Calculated properties

With DFT-r2SCAN, we obtain for the Rh2In5(110) surface (space group C2/m) (d_slab = 11.1 Å) an avg. NN distance r_NN of 2.688 angstrom, a film thickness (nucleus to nucleus) of 9.395 angstrom and a minimum distance between any two atoms of 2.555 angstrom. Calculations on L10 NiPt (space group P4/mmm) with DFT-HSE06 yield an electronic density of states near the Fermi level (within about 0.4 eV) of 0.339 states/eV per atom, a DOS spin polarization near E_F of -37.28 % and a highest spin moment of any atom of 1.219 μ_B. Experimentally, Ni0.5Pt0.5 (alloy, Fm-3m) has an ordered moment of 0.28 μB (for Ni, magnetic diffuse neutron scattering). Calculations on β-Mn3Al9Si with SOGGA11 (remark: doubtful: the moment doesn't fit the electron count, so bands are partly filled on this k-mesh) yield a highest spin moment of any atom of 0.921 μ_B. With PET-OMat-S (machine-learned potential), we obtain for a neutral native Se interstitial in USiSe (space group I4/mmm) (relative to the pure elements, supercell of 30 atoms) a defect formation energy of -0.09 eV. Calculations on MoCo3Ni4 (space group I4/mmm) with EAM (force field) (remark: without LO-TO splitting) yield an ω_max(Γ) of 309 cm⁻¹. With DFT (LDA), we obtain for a (010)-oriented film of Cd4ZnS5 (approximately 10 Å thick, {110} in cubic notation) an E_vac − E_CBM of 4.64 eV. Calculations on Pt7Ni5 (space group P2/m) with DFT-r2SCAN yield a lattice parameter along the a axis of 5.386 angstrom, a cell length b of 3.786 angstrom and a c-axis length of 8.444 angstrom. With DFT-PBEsol, we obtain for a Ge-on-Ga substitution in Mn3Ga (space group P2_1/m) (1 out of 8) (remark: doubtful) an energy of substitution of -0.16 eV. With vdW-DF2, we obtain for a neutral Ca-on-Pb antisite in CaPtPb2O6 (space group Cmmm) (30-atom cell, from the pure elements) (remark: doubtful: it includes the strain energy of another functional's geometry) a defect formation energy of -4.01 eV. With DFT-r2SCAN, we obtain for a neutral Zr-site vacancy in Zr6NO (space group R-3) (relative to the pure elements, supercell of 32 atoms) a defect formation energy of 3.48 eV. With vdW-DF-cx, we obtain for LaScCu3Ni (space group P3m1) (remark: doubtful: it includes the strain energy of another functional's geometry) a ΔH_mix relative to LaScCu4 (P6/mmm) and LaScNi4 (P6/mmm) of -5.022 meV/atom. With r2SCAN+rVV10, we obtain for a neutral native Te interstitial in CuHgInTe3 (space group Cm) (relative to the pure elements, supercell of 36 atoms) a defect formation energy of 1.86 eV. With DFT-HSE06, we obtain for a Ru-on-Hf substitution (15-fold site) in Hf3AlN (space group Cmcm) (1 out of 18) an energy of substitution of 1.49 eV. Calculations on the (100) surface of TaPd (space group P4/nmm) (9.8 Å film) with DFT-PBEsol yield a workfunction of 4.16 eV. Calculations on a neutral Bi vacancy (site 2 of 5) in Bi5SbS4Te5 (space group P1) (30-atom cell, from the pure elements) with PET-OMAD-S+D3(BJ) (machine-learned potential) yield a defect formation energy of 1.92 eV. Calculations on the Ca2CrN3(100) surface (space group P-1) (d_slab = 14.1 Å) with DFT-r2SCAN yield a theoretical minimum direct band gap of 1.056 eV. Calculations on Mg6AuZn (space group C2/m) with MS-B86bl yield an electronic density of states near the Fermi level (within about 0.4 eV) of 0.331 states/eV per atom. Calculations on the InGa2Al2N5(110) surface (space group I4mm) (d_slab = 4.3 Å) with HSE12 yield an IP of 4.98 eV. With r2SCAN+SOC, we obtain for a Cu-on-Sn substitution in chalcopyrite CdSnAs2 (space group I-42d) (1 out of 8) (remark: doubtful: it includes the strain energy of another functional's geometry) an energy of substitution of 1.85 eV. Calculations on the Ta3Mo2Fe(110) surface (space group P4/mmm) (d_slab = 8.9 Å) with DFT (LDA) yield a magnetic moment of 0.14 μB per atom. With DFT-PBEsol, we obtain for HfTiNi2SiGe (space group Cm) (remark: doubtful) a CBM effective mass of 0.74 m₀. Calculations on the Zn5S3Se2(100) surface (space group Imm2) (d_slab = 7.7 Å) with DFT-PBEsol yield an E_vac − E_CBM of 3.67 eV. With HISS, we obtain for an I-on-Br substitution (site 1 of 2) in Tl2PdFBr3 (space group Amm2) (1 out of 12) a theoretical gap between the highest occupied and lowest unoccupied levels of 2.053 eV. Calculations on a Ge-on-Si substitution (site 3 of 3) in Ti3MoSi4 (space group Cmc2_1) (with 12.5% germanium) with DFT (LDA) yield an electronic density of states near the Fermi level (within about 0.4 eV) of 0.605 states/eV per atom. Calculations on a 2D form of HfZr2Se3Te3 (space group Cm) (thickness 1 layer) with DFT (LDA) yield a workfunction of 5.23 eV. With DFT-PBEsol, we obtain for MgCuP (space group P6_3mc) a theoretical band gap of 0.34 eV. Calculations on AgBiSF2 (space group Cmcm) with r2SCAN+SOC yield a theoretical minimum direct band gap of 2.710 eV. With DFT-r2SCAN, we obtain for a neutral Cu interstitial in SnGeSi14 (space group Cm) (48-atom cell, from the pure elements) a defect formation energy of 1.57 eV. Calculations on the CoCuO3(11-20) surface (space group R-3) (d_slab = 9.7 Å) with DFT-r2SCAN yield a magnetic moment of 0.30 μB per atom. With PET-MAD-S 1.6 (machine-learned potential), we obtain for the (010) surface of CaAg2GeF8 (space group Cmmm) (11.4 Å film) a specific surface energy of 0.09 J/m^2. With DFT-PBEsol, we obtain for a N-on-O substitution (next to 1 Ti) in K2Ti2O5 (space group C2/m) (1 out of 20) a theoretical largest energy gap near the Fermi level of 2.053 eV and a theoretical gap between the highest occupied and lowest unoccupied levels of 0.411 eV. Calculations on Cl substituting for Se (site 1 of 2) in NaRhSe2 (space group R3m) (7.14% Cl) with DFT-HSE06 yield a theoretical largest energy gap near the Fermi level of 1.410 eV and a theoretical gap between the highest occupied and lowest unoccupied levels of 0.000 eV.